## Al12MoNbTi2 [Pmmm], (100) in-plane biaxial strain of -1%
PBEsol results
density of states within about 0.4 eV of the Fermi level: 0.309 states/eV per atom
energy relative to the unstrained cell: 2.643 meV/atom
mean in-plane stress, positive in tension: -2.616 GPa

## K2TlInO2Se2 [Pmm2], +1.2% shear strain between [100] and [001]
PBEsol results
mean distance to the nearest neighbour: 2.382 Å
shortest distance from Se to its first shell of neighbours: 2.582 Å
longest distance from Se to its first shell of neighbours: 2.641 Å

## 3C-GeC
LDA results
longitudinal speed of sound in a polycrystal: 8.292 km/s
transverse speed of sound in a polycrystal: 5.241 km/s
elastic Debye temperature: 762.1 K

## Ta2LuCs2O8 [P4/mmm]
SevenNet-0 (machine-learned potential) results
bulk modulus: 56 GPa

## GaScYN3 [I4mm]
LDA results
formation energy: -1.5 eV per atom

## Ba2HfTaO6 [P4/mmm], -3.6% uniaxial strain along [001], other dimensions held
PBE results
mean distance to the nearest neighbour: 2.210 Å
shortest distance from Ta to its first shell of neighbours: 1.975 Å
longest distance from Ta to its first shell of neighbours: 2.084 Å

## ZnCd4MgS6 [P3m1], (10-10) in-plane biaxial strain of +1.2%
r2SCAN results
hole mass (harmonic mean over directions): 0.535 m_e
energy relative to the unstrained cell: 1.714 meV/atom
mean in-plane stress, positive in tension: 1.069 GPa

## PdNi3 [Cmmm]
WC results
remark: doubtful: the average over energy may be far from the value at the Fermi level itself, and can even change the other way
density of states within about 0.2 eV of the Fermi level: 1.478 states/eV per atom

## ordered In0.8Ga0.2As0.2Sb0.8 [R-3m]
PET-OMat-S (machine-learned potential) results
formation energy: 0.0 eV per atom

## MgHF [F-43m]
LDA results
remark: doubtful
electron effective mass: 0.46 electron masses

## ordered ZnS0.4Se0.2Te0.4 [R3m]
Stillinger-Weber (force field) results
shear modulus (Hill average): 35.49 GPa
Young's modulus (Hill average): 94.74 GPa
elastic constant C11: 170.9 GPa
elastic constant C12: 83.22 GPa
elastic constant C13: 61.18 GPa
elastic constant C33: 124.7 GPa

## PbLi2 [Fd-3m], keeping the Ga2Pb lattice
PBE results
theoretical band gap: 0.0 eV

## ordered Mg0.5Zn0.5O [Cm]
PBE results
theoretical band gap: 1.9 eV
experimental value: Mg0.5Zn0.5O (alloy): band gap = 4.5 eV (film)

## Sn2Co3Mn3 [P-4m2], (001) in-plane biaxial strain of -2.4%
MACE-MPA-0 (machine-learned potential) results
energy relative to the unstrained cell: 9.722 meV/atom
mean in-plane stress, positive in tension: -4.957 GPa

## Pt3Se2Te4 [C2/m], C2/m site ordering, fraction of unlike pairs = 50%
r2SCAN+D3(BJ) results
density: 9.695 g/cm³
mean distance to the nearest neighbour: 2.602 Å
lattice constant a: 12.52 Å
lattice constant b: 3.942 Å
lattice constant c: 8.763 Å
β of the conventional cell: 96.62 °

## Pb3BrI5 [P3m1]
LDA results
lowest optical phonon at the zone centre (negative if imaginary): 14.20 cm⁻¹

## Ga2InAs2Sb [Imm2], (001) in-plane biaxial strain of -2%
LDA results
volume: 25 Å³ per atom

## Ti2SnPb3O9 [Cm], uniaxial [010] strain of +1%, laterally clamped
LDA results
mean distance to the nearest neighbour: 2.015 Å
shortest distance from O to its first shell of neighbours: 1.806 Å
longest distance from O to its first shell of neighbours: 2.085 Å

## wurtzite ZnO [P63mc]
LDA results
shear modulus (Hill average): 40.50 GPa
Young's modulus (Hill average): 111.9 GPa
elastic constant C11: 214.7 GPa
elastic constant C12: 136.0 GPa
elastic constant C13: 121.7 GPa
experimental value: shear modulus = 44.2 GPa, Young's modulus = 127 GPa (ceramic, 298 K, extrapolated to zero porosity), C11 = 210 GPa (single crystal), C12 = 121.1 GPa (single crystal, 300 K), C13 = 105.1 GPa (zincite, single crystal, 298 K)

## c-ZrO2, under 6 GPa
PBEsol results
hole mass (harmonic mean over directions): 0.702 m_e

## ZrNbO4 [P-4m2]
r2SCAN results
density of states within about 0.2 eV of the Fermi level: 0.647 states/eV per atom

## PbF4 [I4/mmm], keeping the SnF4 lattice
PBE+D3(BJ) results
theoretical smallest direct gap: 2.002 eV

## zinc-blende FeN [F-43m], +0.5% biaxial strain in the (001) plane
PBE results
remark: without LO-TO splitting
highest zone-center phonon: 631 cm⁻¹

## GeO2 [R32]
PET-OMAD-S (machine-learned potential) results
volume: 19 Å³ per atom
experimental value: GeO2 (P42/mnm): volume = 9.20 Å³/atom (diffraction)